First-principles data

* Cu (copper), (110) slab, 3.8 Å film: PBE work function Φ 4.3 eV; vs experiment: work function 4.48 eV (single crystal, (110) face, photoelectric yield)
* orthorhombic SnSi2Ge3 [#44]: r²SCAN formation energy from the elements 0.0 eV/atom
* tetragonal ordered Ga0.8Al0.2As [#82], neutral missing As atom (next to 4 Ga), 30-atom cell: PBEsol average outward movement of the atoms coordinating the defect site -0.334 Å, max. displacement of host atoms 0.373 Å
* trigonal Pb2SnSe3 [#164], (11-20) slab, 8.5 Å film: r2SCAN+rVV10 surface energy σ 0.4 J/m^2
* tetragonal Fe2AsCl [#99], nanosheet, 1 layer: LDA electronic density of states near the Fermi level (within about 0.2 eV) 0.457 states/eV per atom, spin polarisation of the electronic states near the Fermi level 48.46 %, maximum site-projected spin moment 2.331 Bohr magnetons
* monoclinic WMoGeSi3 [#8]: optB88-vdW electronic density of states near the Fermi level (within about 0.4 eV) 0.159 states/eV per atom
* Sc3In4GaBAl3N12 [P3]: r²SCAN average electron effective mass 0.22 m₀
* orthorhombic KAu4SnGe [#46]: PBE electronic density of states near the Fermi level (within about 0.4 eV) 0.330 states/eV per atom
* tetragonal AgCuMn2Sb2 [#115], Se on the Sb site, 1 in 8: PBEsol electronic density of states near the Fermi level (within about 0.4 eV) 0.547 states/eV per atom, spin polarisation of the electronic states near the Fermi level -1.33 %, total magnetization of the cell 0.763 Bohr magnetons, maximum site-projected spin moment 3.606 Bohr magnetons
* SiC [P63/mmc], (10-10) surface, 5.0 Å film: MACE-MPA-0 (machine-learned potential) surface energy σ 1.6 J/m^2; vs experiment: SiC (hexagonal, P63mc): mean surface energy 3 J/m²
* B1 aluminium nitride, (110) slab, 5.7 Å film: SCAN surface energy σ 3.4 J/m^2
* trigonal EuZn2P2 [#164], (11-20) slab, 8.0 Å film: PBEsol average nearest-neighbor distance ⟨d_NN⟩ 2.472 Å, slab thickness between the outermost nuclei 6.185 Å, smallest interatomic separation 2.352 Å
* rhombohedral CdInAlS4 [#160]: PBE+D3(BJ) calculated minimum direct band gap 0.873 eV
* L10 AuCu [P4/mmm], (110) surface, 4.0 Å film: PBE (remark: doubtful: it includes the strain energy of another functional's geometry) surface energy σ 1.3 J/m^2
* orthorhombic Mn2Fe3 [#71]: MEAM (force field) average volume per atom 12 Å3/atom
* orthorhombic TiTaSi4 [#22]: PET-OMat-S (machine-learned potential) average volume per atom 14 Å3/atom
* monoclinic MgCdZn2O4 [#6]: MACE-MPA-0+D3(BJ) (machine-learned potential) bulk elastic modulus 116 GPa
* monoclinic ZrS2 (zirconium disulphide) [#14], (010) slab, 9.5 Å film: vdW-DF-cx (remark: doubtful: it includes the strain energy of another functional's geometry) surface energy σ 1.3 J/m^2
* monoclinic CsRbBi2F8 [#10]: r²SCAN highest Gamma-point phonon wavenumber of the calculated cell 429.9 cm^-1
* tetragonal ZrCuSiAs [#129], (100) slab, 5.5 Å film: RPBE work function Φ 4.4 eV
* orthorhombic HgSO4 (mercury(II) sulfate) [#31], (100) slab, 13.1 Å film: PBEsol calculated band gap 1.5 eV; vs experiment: bulk HgSO4 (Pmn21): band gap 4.13 eV (298 K, UV-Vis-NIR transmittance)
* Heusler FeCo2Ge [#225]: PBEsol (remark: doubtful) electronic density of states near the Fermi level (within about 0.2 eV) 0.782 states/eV per atom, spin polarisation of the electronic states near the Fermi level -49.78 %
* monoclinic IrAgTe4 [#14], (010) slab, 9.9 Å film: PBEsol electronic density of states near the Fermi level (within about 0.2 eV) 0.325 states/eV per atom
* ordered InTe0.5S0.5, nanosheet: PET-OMat-S (machine-learned potential) (remark: doubtful: the cell and its end members may not have kept one structure) enthalpy of mixing from the two-dimensional end members InTe and InS of the same structure type 11.45 meV atom⁻¹
* trigonal Zr6CN5 [#164]: PBEsol electronic density of states near the Fermi level (within about 0.4 eV) 0.292 states/eV per atom
* hexagonal VMoS2Se2 [#187], neutral Mo on the vanadium site, 24-atom cell: MS2 electronic density of states near the Fermi level (within about 0.4 eV) 0.220 states/eV per atom, spin polarisation of the electronic states near the Fermi level -27.92 %, total magnetization of the cell 2.72 Bohr magnetons, maximum site-projected spin moment 0.805 Bohr magnetons
* chromite (FeCr2O4), neutral interstitial Li, 28-atom cell: revPBE electronic density of states near the Fermi level (within about 0.4 eV) 0.235 states/eV per atom, spin polarisation of the electronic states near the Fermi level 90.10 %, total magnetization of the cell 8.98 Bohr magnetons, maximum site-projected spin moment 3.276 Bohr magnetons
* AsI3 [P-31m], sheet, 3 layers: PBE+D3(BJ) EA 4.0 eV
* cubic ZrNb2 [#227]: PBEsol lattice parameter along the a axis 7.762 Å
* zinc blende Si0.5Ge0.5, (110) slab, 7.9 Å film, hydrogen-capped: GLLB-SC calculated minimum direct band gap 1.929 eV
* simple cubic germanium, (111) slab, 9.2 Å film: SevenNet-0 (machine-learned potential) surface energy σ 0.4 J/m^2; vs experiment: Ge (Fd-3m): surface energy 1.06 J/m² ((111) face)
* trigonal Al3NPAs [#156], (11-20) slab, 5.5 Å film: PBEsol EA 4.7 eV